- Ga5P3Se3 [Pmm2]: PBEsol+D3(BJ) calculated Eg (direct) 0.750 eV
- Cd7Se3Te4 [R3m]: HISS calculated Eg (direct) 1.333 eV
- Sr4Ti3O10 [I4/mmm]: LC-ωPBE+SOC calculated Eg (direct) 8.845 eV
- NaAsH2 [Cm]: DFT-LDA calculated Eg (direct) 1.333 eV
- CuAgIn2Se2Te2 [P1]: mBJ calculated Eg (direct) 0.656 eV
- MgZnO2 [P-4m2], at 5 GPa: hybrid DFT (HSE06) calculated Eg (direct) 3.812 eV [measured: MgZnO2 (alloy, P63mc): band gap 4.5 eV (film)]
- Ag2HgGeSe2Te2 [Fmm2], +3% uniaxial strain along [100]: hybrid DFT (HSE06) calculated Eg (direct) 0.466 eV, total energy per atom referenced to zero strain 3.097 meV/atom, axial stress under uniaxial loading (tensile positive) 1.038 GPa
- Ti4Pt4In2BiSb [I-4], +1.5% uniaxial strain along [110]: DD-r2SCANH+SOC calculated Eg (direct) 1.019 eV
- MgZn2O3 [Imm2]: AM05 calculated Eg (direct) 1.501 eV [measured: MgZn2O3 (alloy, P63mc): band gap 3.99 eV (film, optical transmission)]
- 1T-HfS2 [P-3m1], at 8 GPa: r2SCAN+rVV10 calculated Eg (direct) 1.789 eV
- Li2CdSiSe4 [I-42m]: HSEsol calculated Eg (direct) 2.970 eV, orientationally averaged effective hole mass (harmonic average) 1.149 m0
- ScGaAlN3 [I4mm], +4.5% biaxial strain in the (110) plane: hybrid DFT (HSE06) calculated Eg (direct) 2.062 eV, total energy per atom referenced to zero strain 42.37 meV/atom, average in-plane normal stress (+ tensile, − compressive) 13.52 GPa